Crystal; Symmetry; experiment; Method; Remark; Result
hexagonal Ir₂Sn₂Zn₃; P6₃/mmc, #194; -; DFT (r2SCAN); -; "Sn 5p PDOS per atom integrated over occupied states 2.8; tin 5p band centre (filled states only, Fermi level at zero) -3.63 eV"
tetragonal CuF₄Fr; P4/mbm, #127; -; DFT (r2SCAN); -; "Cu 3d PDOS per atom integrated over occupied states 8.8; occupied Cu 3d band centre relative to the VBM -2.21 eV; F 2p PDOS per atom integrated over occupied states 5.6; occupied F 2p band centre relative to the VBM -2.25 eV"
orthorhombic LaPRh₂; Cmcm, #63; -; DFT (r2SCAN); -; E_f -1.16 eV atom⁻¹
monoclinic Br₃CeCl; C2/m, #12; -; DFT (r2SCAN); -; Eg (r2SCAN, no SOC) 1.01 eV
tetragonal GaNiPtTi; I-4m2, #119; -; DFT (r2SCAN); metallic, and in good metals electrons carry most of the heat; "B/G 2.68; longitudinal wave velocity 5.09 km s⁻¹; transverse sound velocity 2.54 km s⁻¹; vm 2.85 km s⁻¹; Debye temp. 353 K; theoretical minimum κL 0.98 W/mK"
orthorhombic CsN₂O₈V; P2₁2₁2₁, #19; -; DFT (r2SCAN); -; "magnitude of the V quadrupole coupling constant 9.73 MHz; max. NQR freq. (V) 1.97 MHz"
triclinic C₂₄H₁₆Cl₄I₂N₄O₄Ru₂; P-1, #2; -; r²SCAN+rVV10; -; "magnitude of the I quadrupole coupling constant 2064 MHz; max. NQR freq. (I) 619 MHz"
hexagonal Bi₃Pt₃Sr; P6₃/m, #176; -; r²SCAN+rVV10; -; "Pt 5d PDOS per atom integrated over occupied states 9.2; platinum 5d band centre (filled states only, Fermi level at zero) -3.12 eV; Bi 6s PDOS per atom integrated over occupied states 1.9; bismuth 6s band centre (filled states only, Fermi level at zero) -11.03 eV; Bi 6p PDOS per atom integrated over occupied states 3.2; bismuth 6p band centre (filled states only, Fermi level at zero) -3.33 eV"
trigonal AsCoO₆Sb; P-31c, #163; -; r²SCAN+U; -; "dE_g/dP 10.5 meV/GPa; computed band gap volume deformation potential -1.50 eV; computed hydrostatic deformation potential of the lowest direct gap (dE/d ln V) -0.81 eV; relative change in magnetic moment per unit volumetric strain, (dM/M)/(dV/V) 0.00; incompressibility K 143 GPa"
tetragonal CuLa₂O₁₀Ti₃; I-4m2, #119; -; r²SCAN+U; -; "average Bader volume of La 17.2 Å3; average Bader volume of Cu 10.6 Å3; average Bader volume of Ti 6.8 Å3; average Bader volume of O 12.7 Å3"
orthorhombic SSb₃Y₄; Cmmm, #65; -; r²SCAN+rVV10; -; E_f -1.59 eV atom⁻¹
α-salt of tartar; -; K2CO3 (P21/c): volume = 15.71 Å³/atom (diffraction); DFT (r2SCAN); -; V/N 16.2 A^3/atom
tetragonal BCLaNi; P4/nmm, #129; -; DFT (r2SCAN); -; "mean net atomic charge of La from Bader analysis 1.71 e; mean net atomic charge of Ni from Bader analysis -0.09 e; mean net atomic charge of B from Bader analysis 0.49 e; mean net atomic charge of C from Bader analysis -2.11 e"
n = 3 Ruddlesden-Popper Ca₄Mn₃O₁₀; -; -; r²SCAN+U; -; "shortest Mn–O bond length 1.88 Å; shortest Ca–O bond length 2.28 Å"
monoclinic Pd₂RhSn₄; C2/m, #12; -; DFT (r2SCAN); -; "interband part of Im ε(ω) at a photon energy of 0.5 eV 76; interband part of Im ε(ω) at a photon energy of 0.75 eV 50; interband part of Im ε(ω) at a photon energy of 1 eV 42; interband part of Im ε(ω) at a photon energy of 1.25 eV 33; interband part of Im ε(ω) at a photon energy of 1.5 eV 26; interband part of Im ε(ω) at a photon energy of 2 eV 18"
tetragonal Ga₃Ti₄W; I4/mmm, #139; -; DFT (r2SCAN); -; mean interband ε″ (800–2500 nm) 28
Sc4Co3Au; P4/mmm; -; DFT (r2SCAN); -; "interband part of Im ε(ω) at a photon energy of 0.5 eV 16; interband part of Im ε(ω) at a photon energy of 0.75 eV 14; interband part of Im ε(ω) at a photon energy of 1 eV 14; interband part of Im ε(ω) at a photon energy of 1.25 eV 16; interband part of Im ε(ω) at a photon energy of 1.5 eV 15; interband part of Im ε(ω) at a photon energy of 2 eV 13"
cubic AuHfZn₂; F-43m, #216; -; DFT (r2SCAN); -; "CIELAB lightness L* 75; a* value 5; b* value 6; C* 8"
LaSc5In3; P-62m; -; DFT (r2SCAN); -; "mean net atomic charge of La from Bader analysis 0.53 e; mean net atomic charge of Sc from Bader analysis 1.25 e; mean net atomic charge of In from Bader analysis -2.26 e"
tetragonal CuRh₅Si₂Y₂; P4/mbm, #127; -; DFT (r2SCAN); -; "Vzz(Y) -6.37 ×10²¹ V/m²; (Vxx − Vyy)/Vzz at the Y site 0.78; Vzz(Cu) 0.73 ×10²¹ V/m²; (Vxx − Vyy)/Vzz at the Cu site 0.00; magnitude of the Cu quadrupole coupling constant 3.86 MHz; max. NQR freq. (Cu) 1.93 MHz"
BaCeP2; R-3m; -; r²SCAN+rVV10; -; "E_hull 36 meV atom⁻¹; atomization energy per atom 4.87 eV atom⁻¹; mass density 4.91 g/cm^3"
tetragonal CsMnO₄Rb₂; I-42m, #121; -; r²SCAN+U; -; "electron effective mass in the ab plane 13 m_e; conduction-band effective mass along c 16 m_e"
tetragonal Cu₂HgS₄Si; I-42m, #121; -; DFT (r2SCAN); -; "dE_g/dP 44.6 meV/GPa; computed band gap volume deformation potential -3.60 eV; computed hydrostatic deformation potential of the lowest direct gap (dE/d ln V) -3.60 eV; incompressibility K 80.7 GPa"
InVSbO6; C2/c; -; r²SCAN+U shifted to the HSE06 gap; -; "direct optical absorption onset E_onset at 1 μm⁻¹ 2.77 eV; computed absorption onset energy minus bandgap 0.10 eV; direct optical absorption onset E_onset at 10 μm⁻¹ 2.93 eV; α_direct at λ = 589 nm 0.00 per μm; photovoltaic efficiency limit of a 0.5 μm film from direct optical transitions 6.2 %"
WMoGe4; P4/mmm; -; DFT (r2SCAN); -; "interband part of Im ε(ω) at a photon energy of 0.5 eV 3.5; interband part of Im ε(ω) at a photon energy of 0.75 eV 3.1; interband part of Im ε(ω) at a photon energy of 1 eV 3.6; interband part of Im ε(ω) at a photon energy of 1.25 eV 6.9; interband part of Im ε(ω) at a photon energy of 1.5 eV 7.7; interband part of Im ε(ω) at a photon energy of 2 eV 32"
tetragonal In₂IrPd; P4/mmm, #123; -; DFT (r2SCAN); -; "In 5p PDOS per atom integrated over occupied states 2.1; indium 5p band centre (filled states only, Fermi level at zero) -4.46 eV"
orthorhombic AgLa₄Ni₂; Cmcm, #63; -; DFT (r2SCAN); -; "Drude plasma frequency 2.41 eV; Fermi velocity vF (rms) 2.86 ×10⁵ m/s; figure of merit ρ0λ 26.2 ×10⁻¹⁶ Ω m²; minimum plasma energy ħω_p 1.96 eV; ωp,max 2.81 eV; ρ0λ along the best axis 19.7 ×10⁻¹⁶ Ω m²"
tetragonal Al₄Ba₃F₄O₁₆Sr₉; P422, #89; -; DFT (r2SCAN); -; "Ba 5p PDOS per atom integrated over occupied states 5.9; occupied Ba 5p band centre relative to the VBM -10.87 eV; Al 3p PDOS per atom integrated over occupied states 0.7; occupied Al 3p band centre relative to the VBM -2.53 eV; O 2p PDOS per atom integrated over occupied states 5.3; occupied O 2p band centre relative to the VBM -1.57 eV"
BiSnTe2; Cmcm; -; r²SCAN+rVV10; -; "CIELAB lightness L* 87; a* value -3; b* value 1; C* 3"
Ba2Cu2HfS5; C2/m; -; hybrid DFT (HSE06); -; computed band gap 1.07 eV
HfPd6Cu5; Cmmm; -; DFT (r2SCAN); -; "CIELAB lightness L* 80; a* value 2; b* value -2; C* 3"
monoclinic C₁₇H₁₃NO₄; P2₁, #4; -; r²SCAN+rVV10; -; "average Bader volume of C 10.2 Å3; average Bader volume of H 5.6 Å3; average Bader volume of O 17.0 Å3; average Bader volume of N 13.0 Å3"